crystal  space group  case  functional  atomic volume [Å³/atom]  experimental value
HfCo$_3$B$_2$  R-3m, rhombohedral  -  r2SCAN  9.9  HfCo3B2 (P6/mmm): volume 10.27 Å³/atom (diffraction)
ZrSn$_2$O$_4$  P4/mmm, tetragonal  -  r2SCAN+rVV10  18.3  -
Cr$_2$Ga$_3$Si  Fmmm, orthorhombic  -  r2SCAN  16.1  -
SbBSeS3  P21/c  -  r2SCAN  25.6  -
CuNbO$_3$(CO$_2$)  P2$_1$, monoclinic  -  r2SCAN+rVV10  13.9  -
C$_2$H$_4$As$_4$O$_4$  P2$_1$/m, monoclinic  -  HSE06+D3  13.3  -
Ba$_3$Sm$_4$O$_9$  C2/m, monoclinic  -  r2SCANh  17.4  -
SrCuSb$_2$O$_5$  R-3, rhombohedral  -  r2SCAN  15.5  -
Ti$_3$TaFe$_4$Sb$_4$  P-43m, cubic  -  r2SCAN  17.7  -
Cs3CoFe3O8  P1  -  HSE06  19.3  -
Hf$_5$Ti$_2$B$_2$  P2$_1$/m, monoclinic  -  r2SCAN  17.1  -
Ba$_3$Sn$_3$N$_4$  C2, monoclinic  NSP calculation  r2SCAN  24.1  -
CuInO  Cc, monoclinic  -  r2SCAN  13.8  -
TiMoP2  Imm2  -  r2SCAN  14.7  -
Cu$_5$InSe$_4$  Pc, monoclinic  -  r2SCAN+rVV10  19.6  -
Mg$_5$SiP$_2$  R-3m, rhombohedral  -  r2SCAN+rVV10  20.0  -
ZnGeF$_4$  P-1, triclinic  -  r2SCAN  14.0  -
Sc$_3$InO$_6$  Ia-3, cubic  -  r2SCAN  12.2  -
SrNi$_4$ZnP$_3$  Cmcm, orthorhombic  -  r2SCAN  14.1  -
MgScHfTiO$_6$  R3, rhombohedral  -  r2SCAN  11.3  -
Cu$_2$RhO$_2$F  R-3m, rhombohedral  -  r2SCAN  12.6  -
LaAgSb$_2$O$_5$  P-1, triclinic  -  r2SCAN+rVV10  15.8  -
Y$_2$TiSnO$_6$  P2$_1$/m, monoclinic  -  r2SCAN+rVV10  13.9  -
Al$_2$HfS$_5$  P-1, triclinic  -  r2SCAN+rVV10  20.1  -
Zn$_3$Fe$_2$SiS$_8$  Pc, monoclinic  -  r2SCAN  20.5  -
Al$_2$Se$_3$ (aluminium selenide)  Pmmn, orthorhombic  NSP calculation  r2SCAN+rVV10  25.9  Al2Se3 (Cc): volume 24.63 Å³/atom (diffraction)
LiBaSr2Sc2GaAs2O5  Cmme  -  r2SCAN  16.8  -
Pt$_2$Se  P2$_1$/m, monoclinic  -  r2SCAN+rVV10  18.3  -
Au$_2$RuTe$_3$  Pm, monoclinic  -  r2SCAN+rVV10  22.6  -
Ag$_3$RuS$_8$  R-3, rhombohedral  -  r2SCAN+rVV10  18.0  -
CaY$_2$Ag$_2$O$_5$  P2$_1$/m, monoclinic  -  r2SCAN  15.9  -
BeAl2TeSe3  P1  -  r2SCAN+rVV10  23.8  -